DFT results

* Mo2 Te6 Ti1 (space group No. 12): r²SCAN+rVV10 ρ_calc 7.006 g/cm^3, avg. NN distance rNN 2.713 Å, unit-cell parameter a 15.10 Å, lattice parameter b 3.596 Å, cell length c 9.497 Å, lattice angle β of the conventional cell 112.4 °
* ordered Cs0.25K0.75Cl (space group No. 65): r2SCAN calculated E_gap 5.56 eV
* Mo1 N3 Ta1 W1 (space group No. 146): HSE06 lowest optical phonon frequency at Γ (imaginary shown as negative) 162.9 cm⁻¹
* Li1 N1 O1 Zr1 (space group No. 59): r2SCAN mean atomic volume 10.9 Å3/atom
* monoclinic ZrO2 (space group No. 14): PBEsol bulk modulus 180 GPa; vs experimental value: bulk modulus 210 GPa (ZrO2 type, 7-coordinated)
* WMo3Se8 (space group P-6m2): PET-OMAD-S+D3(BJ) (machine-learned potential) mean atomic volume 18.7 Å3/atom
* Ge2 Si2 Ta1 Ti1 (space group No. 38): r2SCAN calculated E_gap 0.00 eV
* tetragonal GeO2, [001] axis strained uniaxially by -0.8%: PBEsol mean atomic volume 9.4 Å3/atom; vs experimental value: unstrained GeO2 (P42/mnm): volume 9.26 Å³/atom (diffraction)
* Cd1 Mg2 Se2 Te1 (space group No. 4): r²SCAN+D3(BJ)-ATM ε∞ (isotropic average) 5.116, n∞ (orientational average) 2.262
* Ir2 Si1 (space group No. 225): AM05 bulk modulus 281 GPa
* TlMgInCl6 (space group P312): PBEsol mean atomic volume 28.5 Å3/atom
* As4 O2 S3 Se1 (space group No. 1): r²SCAN+D3(BJ) hole effective mass (harmonic mean over directions) 0.629 m0, max. Γ phonon freq. (computed cell) 740.2 cm⁻¹
* Au1 Sb1 Sn2 (space group No. 166): SCAN+rVV10 near-Fermi-level density of states (DOS, window half-width ≈ 0.2 eV) 0.475 states/eV per atom, Fermi-surface average of vF 9.487 10⁵ m/s
* Ga1 In1 S6 Zn3 (space group No. 160): MACE-MPA-0 (machine-learned potential) G_VRH 23.84 GPa, modulus of elasticity (Hill average) 63.17 GPa, elastic constant C11 100.6 GPa, elastic constant C12 48.73 GPa, elastic constant C13 38.94 GPa, elastic constant C33 89.75 GPa
* Ge2 O3 S1 (space group No. 8): rVV10 (remark: doubtful) hole effective mass (harmonic mean over directions) 0.521 m0
* B2 RhAl, [110] axis strained uniaxially by -1%: vdW-DF-cx near-Fermi-level density of states (DOS, window half-width ≈ 0.2 eV) 0.322 states/eV per atom, Fermi-surface average of vF 5.176 10⁵ m/s, elastic strain energy 1.046 meV per atom, σ (uniaxial, tension positive) -2.476 GPa
* O1 Pd1 Rb2 Se1 (space group No. 44): PBEsol mean atomic volume 23.4 Å3/atom
* RbK4AuSb2 (space group R-3m): PBEsol lowest optical phonon frequency at Γ (imaginary shown as negative) 36.84 cm⁻¹
* Cu1 Hg1 Na1 Se4 Sn1 (space group No. 82): SCAN0 calculated direct band gap 1.533 eV
* Ir2 Sc1 Zr1 (space group No. 65): rev-vdW-DF2 near-Fermi-level density of states (DOS, window half-width ≈ 0.2 eV) 0.547 states/eV per atom, Fermi-surface average of vF 5.266 10⁵ m/s
* Br2 I1 In1 (space group No. 12): r²SCAN+rVV10 formation energy -0.64 eV atom⁻¹
* Cd5S3Se2 (space group I-4m2), +1% uniaxial strain along [001]: SevenNet-l3i5 (machine-learned potential) (remark: without LO-TO splitting) highest optical phonon frequency at Γ 259 cm⁻¹
* N4 Nb1 V3 (space group No. 139): PET-OMAD-S (machine-learned potential) mean atomic volume 9.0 Å3/atom
* rhombohedral Ca3SiO5 (space group No. 160), [0001] axis strained uniaxially by -0.5%: MS2 calculated E_gap 3.47 eV
* KLi2F3 (space group Immm): SevenNet-l3i5 (machine-learned potential) mean atomic volume 12.2 Å3/atom
* Ba1 Ni1 Pt2 (space group No. 166), lattice parameters set to BaIr2Ni values: r2SCAN avg. NN distance rNN 2.686 Å, average distance from the Pt site to its 6 nearest neighbors 2.559 Å
* Au7 Mn1 (space group No. 139): MACE-MPA-0 (machine-learned potential) (remark: doubtful) G_VRH 21.82 GPa, modulus of elasticity (Hill average) 61.91 GPa, max. Γ phonon freq. (computed cell) 144.5 cm⁻¹, Poisson's ratio νH in the Hill approximation 0.418, polycrystalline longitudinal sound velocity 3.050 km/s, transverse acoustic velocity vT in polycrystalline form 1.142 km/s
* Br2 Cs1 I1 (space group No. 166): AFQMC cohesive energy per atom 2.358 eV atom⁻¹
* Ag4 Ba1 S4 Sr1 (space group No. 12): HSE06 calculated E_gap 1.84 eV
* N1 Re3 (space group No. 187): r²SCAN+SOC mean atomic volume 12.2 Å3/atom
* C1 Ca1 O3 (space group No. 44): PBEsol formation energy -2.30 eV atom⁻¹; vs experimental value: C1 Ca1 O3 (calcite, R-3c): formation enthalpy -1206.9 kJ/mol (298 K)
* Ti8Fe2ZnCd (space group I4/mmm), +0.75% uniaxial strain along [001]: r2SCAN mean atomic volume 15.7 Å3/atom